DFT results

Crystal  Symmetry  System  Method  Remark  Result  measured
anatase phase of TiO2  -  -1% biaxially strained (001) film, I41/amd structure, axes as in the parent anatase cell, taking a ≤ b  r2SCAN+rVV10  not checked against measurements  lattice constant a 3.737 Å; length of lattice vector b 3.737 Å; unit-cell dimension c 9.675 Å; V/f.u. 33.78 Å^3  -
h-BN-like ZnO with 33.3% Mg substitution on the cation sublattice, layers constrained to be planar  -  in-plane cell vectors of the wurtzite phase's (0001) plane scaled by +3% biaxial strain, one special quasi-random Zn32Mg16O48 cell  LDA  not checked against measurements  a 3.301 Å; cell length c 4.462 Å  -
anatase-phase TiO2 in which tin replaces 1 of the titanium atoms in 8 formula units  -  -2% biaxially strained (001) film, P-42m structure, axes as in the parent anatase cell, taking a ≤ b  LDA  not checked against measurements; its symmetry isn't settled  lattice constant a 3.683 Å; length of lattice vector b 3.683 Å; unit-cell dimension c 9.975 Å; V/f.u. 33.83 Å^3  -
wurtzite AlN  -  (0001) film at +1% biaxial strain  LDA  not checked against measurements  a 3.119 Å; cell length c 4.913 Å  -
Zn-Ge co-doped wurtzite AlN with 8.33% Zn and 8.33% Ge on the cation sites  -  stress-free, Al40Zn4Ge4N48 SQS supercell, one configuration  r²SCAN  not checked against measurements  a 3.121 Å; cell length c 5.022 Å  -
boron-doped wurtzite Al0.67Sc0.33N (8.33% of cation sites)  -  (0001) film, εxx = εyy = +1%, single SQS cell (Al28Sc16B4N48)  LDA  not checked against measurements  a 3.261 Å; cell length c 4.761 Å  -
GaN (wurtzite)  -  (0001) film, equibiaxial strain -1% (tensile positive)  LDA  not checked against measurements  a 3.121 Å; cell length c 5.166 Å  -
erbium-doped wurtzite GaN (8.33% of cation sites)  -  stress-free, Ga44Er4N48 SQS supercell, one configuration  HSE06  not checked against measurements  a 3.237 Å; cell length c 5.214 Å  -
rock salt GaN with Mg on 33.3% of the cation sites and Ta on 16.7% of the cation sites  -  stress-free, one quasi-random Ga24Mg16Ta8N48 cell  PBEsol  not checked against measurements  a 4.306 Å  -
h-BN-like AlN with 16.7% La substitution on the cation sublattice, layers constrained to be planar  -  in-plane cell vectors of the wurtzite phase's (0001) plane scaled by -1% biaxial strain, one special quasi-random Al40La8N48 cell  r2SCAN+rVV10  not checked against measurements  a 3.213 Å; cell length c 5.333 Å  -
half-Heusler MgCuBi  F-43m  -  r²SCAN  -  lattice constant a 6.360 Å  a = 6.256 Å (cubic fluorite-like)
Y-doped rocksalt Al0.67Sc0.33N with 2.08% of the cation sites substituted  -  stress-free, Al31Sc16YN48 SQS supercell, one configuration  LDA  not checked against measurements  a 4.198 Å  -
Li2AgAl  F-43m  -  PBEsol  -  lattice constant a 6.2263 Å  a = 6.35 Å (diffraction)
Dy-doped rocksalt GaN with 25% of the cation sites substituted  -  stress-free, Ga36Dy12N48 SQS supercell, one configuration  r2SCAN+rVV10  not checked against measurements  a 4.489 Å  -
In-doped rocksalt Al0.67Sc0.33N with 8.33% of the cation sites substituted  -  stress-free, Al28Sc16In4N48 SQS supercell, one configuration  r2SCAN+rVV10  not checked against measurements  a 4.269 Å  -
strontium-doped HfO2 in the polar Pca2_1 phase, Sr on 3.12% of cation sites with compensating V_O on 1.56% of O sites  -  (111) film, εxx = εyy = +3%, single SQS cell (Hf31SrO63)  r2SCAN+rVV10  not checked against measurements  a 5.313 Å; unit-cell dimension along the b axis 5.087 Å; cell length c 5.115 Å  -